Calculated properties

tetragonal Nb₂HfCN₂ [#139] / PET-OMat-S (machine-learned potential) / volume: 12 Å³/atom
hexagonal ordered Ta₀.₅Nb₀.₅P [#187], at p = 8 GPa / r2SCAN / lowest optical phonon at the zone centre (negative if imaginary): 195.8 cm⁻¹
tetragonal MnFeNi₆ [#123], +0.5% isotropic strain within the (100) plane / MEAM (force field) / energy relative to the unstrained cell: 0.419 meV/atom / mean in-plane stress, positive in tension: 1.184 GPa
orthorhombic Zr₂CN [#74] / LDA (remark: doubtful: it includes the strain energy of another functional's geometry) / formation energy: -1.6 eV/atom
orthorhombic Zr₃VTi₄Si₈ [#25] / r2SCAN (remark: doubtful: it includes the strain energy of another functional's geometry) / formation energy: -0.5 eV/atom
cubic Co₅ZnO₈ [#216] / r2SCAN / largest spin moment on one atom: 2.570 μB
orthorhombic CdHg₂Te₃ [#44], +1.2% isotropic strain within the (001) plane / Stillinger-Weber (force field) / volume: 34 Å³/atom
orthorhombic ordered Sn₀.₂₅Si₀.₇₅C [#38], uniaxial [100] strain of -0.8% / SevenNet-l3i5 (machine-learned potential) / lowest optical phonon at the zone centre (negative if imaginary): 150.1 cm⁻¹
tetragonal AlZrCN [#123], -0.75% isotropic strain within the (001) plane / PBE / lowest optical phonon at the zone centre (negative if imaginary): -70.86 cm⁻¹
TlGaTe2, sheet, +1.5% uniaxial strain in its plane, at right angles to a shortest lattice vector / HSE06@PBE / theoretical band gap: 1.2 eV
ZrSi [Cmcm] / PBE+SOC / density of states within about 0.4 eV of the Fermi level: 0.435 states/eV per atom
monoclinic MgCdZn₂O₄ [#8], +2% isotropic strain within the (001) plane / PBE / lattice constant a: 12.51 Å / lattice constant b: 3.439 Å / lattice constant c: 5.764 Å / density: 5.060 g/cm³ / mean distance to the nearest neighbour: 2.032 Å / shortest distance from Cd to its first shell of neighbours: 2.179 Å
tetragonal VMoO₅ [#107] / LAK / density of states within about 0.2 eV of the Fermi level: 0.296 states/eV per atom
L11 PtAg [R-3m] / EAM (force field) / volume: 15 Å³/atom
trigonal ordered MoS₀.₅Se₁.₅ [#156] / vdW-DF-cx / theoretical band gap: 0.7 eV
monoclinic Hf₂Ti₆CN₃ [#12], uniaxial [100] strain of -3% / PET-MAD-S 1.6 (machine-learned potential) / volume: 13 Å³/atom
GeSe, sheet, +1.5% biaxial strain in its plane / r2SCAN / theoretical smallest direct gap: 1.168 eV
TiSi2C3 [P3m1], -1.5% biaxial strain in the (0001) plane / PBE0 / theoretical band gap: 2.6 eV
tetragonal CeAlGe [#109], uniaxial [100] strain of -1.5% / PBEsol / magnetic moment: 0.3 μB/atom [expt.: unstrained CeAlGe (I41md): saturation moment per atom 0.2667 μB (in a saturating field, along a, 1.8 K, vibrating-sample magnetometry at 140 kOe)]
trigonal Te, uniaxial [0001] strain of +3.6% / LDA / lowest optical phonon at the zone centre (negative if imaginary): 75.86 cm⁻¹
monoclinic YScIn₂N₄ [#8], +2% isotropic strain within the (100) plane / LDA / energy relative to the unstrained cell: 11.95 meV/atom / mean in-plane stress, positive in tension: 7.462 GPa
W3S5Se, sheet, +2.25% uniaxial strain along a shortest lattice vector, other dimensions held / HSE06@PBE / theoretical smallest direct gap: 2.175 eV
hexagonal AlAs [#194], at p = 2 GPa / r2SCAN / theoretical band gap: 0.0 eV [expt.: AlAs (cubic, F-43m) at ambient pressure: band gap 2.16 eV (indirect)]
cubic BaSrHfZrO₆ [#216], +2% isotropic strain within the (001) plane / r2SCAN / volume: 15 Å³/atom
monoclinic TiHf₂NbO₈ [#3] / PBEsol / volume: 13 Å³/atom
tetragonal Li₅AgO₂S [#123], +1.5% [100] uniaxial strain, lateral dimensions fixed / PBEsol / hole mass (harmonic mean over directions): 1.116 m_e / energy relative to the unstrained cell: 0.650 meV/atom / uniaxial stress, positive in tension: 1.470 GPa
trigonal CuZnS₂ [#156] / PBE / formation energy: -0.5 eV/atom
monoclinic Er₂Fe₁₇C₂ [#12] / PBE / lattice constant a: 9.627 Å / lattice constant b: 8.501 Å / lattice constant c: 6.470 Å / β of the conventional cell: 98.80 °
tetragonal PbZn₂Ge₂ [#139] / SevenNet-0 (machine-learned potential) / formation energy: 0.1 eV/atom
hexagonal ordered CuS₀.₅Se₀.₅ [#187], at p = 3 GPa / PBE / lattice constant a: 3.892 Å / lattice constant c: 16.80 Å / density: 5.385 g/cm³ / mean distance to the nearest neighbour: 2.286 Å / shortest distance from Cu to its first shell of neighbours: 2.247 Å / longest distance from Cu to its first shell of neighbours: 2.449 Å
Fe7W [Im-3m] / LDA (VWN) / magnetic moment: 1.7 μB/atom
hexagonal TaW₂MoS₈ [#187] / PBE+D3(BJ) / volume: 18 Å³/atom